| Formula | Symmetry | System | Theory | Remark | Result | expt. |
|---|---|---|---|---|---|---|
| vanadium diselenide | #164 | AFM stacking of FM (10$\bar{1}$0) layers | rev-vdW-DF2 | - | volume 20 Å3/atom | - |
| Ba2IrCuIn4 | Amm2 | - | PET-MAD-S 1.6 (machine-learned potential) | - | lowest zone-center optical phonon frequency (negative if imaginary) 56.74 cm-1 | - |
| stannite Cu$_{2}$HgSnSe$_{4}$ | #121 | (001) plane strained biaxially by +2% | r2SCAN | - | lattice constant a 5.985 angstrom; c 11.17 angstrom; calculated density 6.328 g/cm3; average nearest-neighbour interatomic distance 2.487 angstrom; shortest Cu–neighbor distance in the first coordination shell 2.433 angstrom; maximum first-shell Cu–neighbour separation r$_{max}$ 2.433 angstrom | unstrained Cu2HgSnSe4 (stannite, I-42m): density = 6.531 g/cm³ (300 K, X-ray); unstrained Cu2HgSnSe4 (I-42m): a = 5.83 Å |
| Zr$_{5}$Zn | #123 | - | MACE-MPA-0 (machine-learned potential) | - | volume 22 Å3/atom | - |
| Nb$_{5}$Se$_{4}$ | #87 | - | r2SCAN | - | lattice constant a 9.945 angstrom; c 3.448 angstrom; calculated density 7.600 g/cm3; average nearest-neighbour interatomic distance 2.639 angstrom; shortest Nb–neighbor distance in the first coordination shell 2.612 angstrom; maximum first-shell Nb–neighbour separation r$_{max}$ 2.885 angstrom | a = 9.868, c = 3.447 Å (Ti5Te4 type, single crystal, single-crystal X-ray diffraction) |
| Hf$_{2}$ZrS$_{4}$Se$_{2}$ | #164 | - | MGGAC | - | directional harmonic mean hole mass ⟨1/m$_{h}$*⟩⁻¹ 0.316 m_e | - |
| Pd$_{2}$Cu$_{3}$Ni$_{2}$ | #160 | - | r²SCAN+rVV10 | - | total magnetic moment per atom 0.2 Bohr magnetons per atom | - |
| ErPtO$_{2}$ | #166 | - | SevenNet-0 (machine-learned potential) | - | C$_{44}$ 11.82 GPa; ν$_{VRH}$ 0.397; polycrystalline longitudinal sound velocity 3.633 km/s; v$_{t}$ (polycrystal) 1.501 km/s; Debye temperature from elastic constants 200.9 K | - |
| RbNaMoF$_{6}$ | #149 | - | LDA | - | maximum atom-resolved spin moment 1.509 μB | - |
| C$_{9}$H$_{6}$AuClN$_{3}$PS$_{3}$ | #2 | at 4 GPa | r²SCAN+D4 | - | directional harmonic mean hole mass ⟨1/m$_{h}$*⟩⁻¹ 1.466 m_e | - |
| TaNb$_{2}$Mo$_{8}$ | #12 | - | HSE06 | - | volume 16 Å3/atom | - |
| SrCaY₄O₈ | Amm2 | biaxial ε∥ = -2.4%, (001) plane | DD-r²SCANH | - | computed lowest direct bandgap 5.623 eV | - |
| WSi$_{2}$C$_{3}$ | #156 | at 6 GPa | LAK | - | computed E$_{gap}$ 0.0 eV | - |
| CdZnGeO4 | P2/m | - | PBEsol | - | directional harmonic mean hole mass ⟨1/m$_{h}$*⟩⁻¹ 1.545 m_e; median photon energy of the optical transitions 8.023 eV | - |
| NiPSiO | #26 | - | PBEsol | - | volume 14 Å3/atom | - |
| TiCr$_{2}$S$_{6}$ | #12 | - | TASK | - | total magnetic moment per atom 0.5 Bohr magnetons per atom | - |
| carbon diselenide | #205 | - | HISS+SOC | - | computed E$_{gap}$ 3.4 eV | - |
| LaSO | #64 | (010) plane strained biaxially by -2.4% | r2SCAN | - | electron effective mass 0.67 m_e | - |
| SrMoPO$_{2}$ | #123 | at 8 GPa | MS-B86bl | - | computed E$_{gap}$ 0.0 eV | - |
| alpha-PbO | P4/nmm | +6.75% shear strain between [100] and [001] | TASK | doubtful | directional harmonic mean hole mass ⟨1/m$_{h}$*⟩⁻¹ 2.529 m_e | - |
| CaCdAl$_{4}$Ge$_{2}$ | #166 | at the lattice parameters of CaCuAl$_{4}$Ge$_{2}$ | BEEF-vdW | - | D(E) averaged from about 0.2 eV below to about 0.2 eV above E$_{F}$ 0.228 states/eV per atom | - |
| TaNb2WCo8 | P3m1 | - | r2SCAN | - | lattice constant a 4.695 angstrom; c 7.674 angstrom; calculated density 11.59 g/cm3; average nearest-neighbour interatomic distance 2.468 angstrom | - |
| BaAgNiAl5 | C2/m | +0.75% uniaxial strain along [010] | PET-MAD-S 1.6 (machine-learned potential) | - | volume 20 Å3/atom | - |
| Ti$_{4}$MoIr$_{3}$ | #139 | at the lattice parameters of Hf$_{4}$MoIr$_{3}$ | PET-OMat-S (machine-learned potential) | - | incompressibility 113 GPa | - |